r2SCAN+U+rVV10 run on PbMnSBr₂ (Cmcm, no. 63) finished: maximum on-site magnetic moment = 4.45 Bohr magnetons, magnetization = 0.00 T, magnetic energy difference ΔE = E_other − EFM (lowest-energy other order) = -12 meV per magnetic atom
r²SCAN run on Fe₆GeTe₆S₂ (C222, no. 21) (remark: the magnetic order is undecided) finished: maximum on-site magnetic moment = 3.06 Bohr magnetons, magnetization = 0.00 T
r²SCAN run on FeSn (P4/mmm, no. 123) finished: maximum on-site magnetic moment = 2.37 Bohr magnetons, magnetization = 0.00 T, absolute spin polarisation at the Fermi level = 0.00 %, magnetic energy difference ΔE = E_other − EFM (lowest-energy other order) = -89 meV per magnetic atom [expt.: FeSn (B35, P6/mmm): ordered moment 1.5 μB (for Fe, 77 K)]
r²SCAN run on GdAl₂ (Fd-3m, no. 227) finished: maximum on-site magnetic moment = 7.33 Bohr magnetons, magnetization = 1.44 T, absolute spin polarisation at the Fermi level = 11 %, magnetic energy difference ΔE = E_other − EFM (lowest-energy other order) = 23 meV per magnetic atom [expt.: saturation moment per atom 2.37 μB (printed per Gd atom)]
r²SCAN run on Mg₂TiO₃ (P-1, no. 2) finished: maximum on-site magnetic moment = 0.30 Bohr magnetons, magnetization = 0.00 T, magnetic energy difference ΔE = E_other − EFM (lowest-energy other order) = -1 meV per magnetic atom
r²SCAN run on Fe₆GeTe₄Se₄ (C222, no. 21) finished: maximum on-site magnetic moment = 3.10 Bohr magnetons, magnetization = 0.00 T, magnetic energy difference ΔE = E_other − EFM (lowest-energy other order) = -288 meV per magnetic atom
r2SCAN+U run on Lu₄GeMo₃O₁₄ (R3, no. 146) finished: maximum on-site magnetic moment = 1.09 Bohr magnetons, magnetization = 0.00 T, magnetic energy difference ΔE = E_other − EFM (lowest-energy other order) = -7 meV per magnetic atom
r2SCAN+U run on Bi₂FeScO₆ (P2₁, no. 4) finished: maximum on-site magnetic moment = 3.93 Bohr magnetons, magnetization = 0.00 T, magnetic energy difference ΔE = E_other − EFM (lowest-energy other order) = -46 meV per magnetic atom
r²SCAN run on MnCmO₃ (Pnma, no. 62) finished: maximum on-site magnetic moment = 6.38 Bohr magnetons, magnetization = 0.59 T, magnetic energy difference ΔE = E_other − EFM (lowest-energy other order) = -40 meV per magnetic atom
r2SCAN+rVV10 run on alpha-MnS (Fm-3m, no. 225) finished: maximum on-site magnetic moment = 4.28 Bohr magnetons, magnetization = 0.00 T, magnetic energy difference ΔE = E_other − EFM (lowest-energy other order) = -122 meV per magnetic atom [expt.: ordered moment 5 μB (α, for Mn, low temperature, neutron diffraction)]
r2SCAN+rVV10 run on K₂BaNiV₂O₈ (P-3m1, no. 164) (remark: the magnetic order is undecided) finished: maximum on-site magnetic moment = 1.67 Bohr magnetons, magnetization = 0.12 T, magnetic energy difference ΔE = E_other − EFM (lowest-energy other order) = 2 meV per magnetic atom
r²SCAN run on ScNbSn (I4/mmm, no. 139) (remark: the magnetic order is undecided) finished: maximum on-site magnetic moment = 0.10 Bohr magnetons, magnetization = 0.04 T, absolute spin polarisation at the Fermi level = 18 %, magnetic energy difference ΔE = E_other − EFM (lowest-energy other order) = 2 meV per magnetic atom
r²SCAN run on Co₇ZnB₄ (Amm2, no. 38) finished: maximum on-site magnetic moment = 1.51 Bohr magnetons, magnetization = 0.86 T, absolute spin polarisation at the Fermi level = 47 %, magnetic energy difference ΔE = E_other − EFM (lowest-energy other order) = 23 meV per magnetic atom
r2SCAN+U run on Ag₂BiNi₂V₂O₈(AsO₄) (Cc, no. 9) finished: maximum on-site magnetic moment = 1.71 Bohr magnetons, magnetization = 0.00 T, magnetic energy difference ΔE = E_other − EFM (lowest-energy other order) = -7 meV per magnetic atom
r2SCAN+rVV10 run on Ni₂RhIr₂ (C2/m, no. 12) finished: maximum on-site magnetic moment = 0.65 Bohr magnetons, magnetization = 0.00 T, absolute spin polarisation at the Fermi level = 0.00 %, magnetic energy difference ΔE = E_other − EFM (lowest-energy other order) = -5 meV per magnetic atom
r2SCAN+U run on Bi₂CoMnO₆ (P2₁/c, no. 14) finished: maximum on-site magnetic moment = 2.76 Bohr magnetons, magnetization = 0.59 T, magnetic energy difference ΔE = E_other − EFM (lowest-energy other order) = 17 meV per magnetic atom
r2SCAN+U run on FeSiO3 (C2/c) finished: maximum on-site magnetic moment = 3.51 Bohr magnetons, magnetization = 0.00 T, magnetic energy difference ΔE = E_other − EFM (lowest-energy other order) = -1 meV per magnetic atom
r2SCAN+U run on Fe₂O₃ (Ia-3, no. 206) finished: maximum on-site magnetic moment = 3.97 Bohr magnetons, magnetization = 0.00 T, magnetic energy difference ΔE = E_other − EFM (lowest-energy other order) = -126 meV per magnetic atom [expt.: ordered moment 3.65 μB (for Fe, 10 K, neutron powder diffraction); Fe2O3 (γ (spinel), Fd-3m): saturation magnetisation 0.52 T]
r²SCAN run on Sr₂CuAlO₅ (Ima2, no. 46) finished: maximum on-site magnetic moment = 0.58 Bohr magnetons, magnetization = 0.00 T, absolute spin polarisation at the Fermi level = 0.00 %, magnetic energy difference ΔE = E_other − EFM (lowest-energy other order) = -28 meV per magnetic atom
r²SCAN run on TiCu7 (Fm-3m) finished: maximum on-site magnetic moment = 0.76 Bohr magnetons, magnetization = 0.14 T, absolute spin polarisation at the Fermi level = 63 %, magnetic energy difference ΔE = E_other − EFM (lowest-energy other order) = 5 meV per magnetic atom
r2SCAN+U run on ZnNi₃O₂(SeO₃)₂ (R-3m, no. 166) finished: maximum on-site magnetic moment = 1.68 Bohr magnetons, magnetization = 0.00 T, magnetic energy difference ΔE = E_other − EFM (lowest-energy other order) = -3 meV per magnetic atom
r²SCAN run on TiNbVO₆ (P2₁, no. 4) (remark: the magnetic order is undecided) finished: maximum on-site magnetic moment = 1.42 Bohr magnetons, magnetization = 0.24 T, magnetic energy difference ΔE = E_other − EFM (lowest-energy other order) = 1 meV per magnetic atom
r²SCAN run on Fe3Pd (P4/mmm) finished: maximum on-site magnetic moment = 3.16 Bohr magnetons, magnetization = 2.08 T, absolute spin polarisation at the Fermi level = 64 %, magnetic energy difference ΔE = E_other − EFM (lowest-energy other order) = 6 meV per magnetic atom
r²SCAN run on Co₂NiInSn₂ (Cmmm, no. 65) finished: maximum on-site magnetic moment = 1.18 Bohr magnetons, magnetization = 0.00 T, absolute spin polarisation at the Fermi level = 0.00 %, magnetic energy difference ΔE = E_other − EFM (lowest-energy other order) = -30 meV per magnetic atom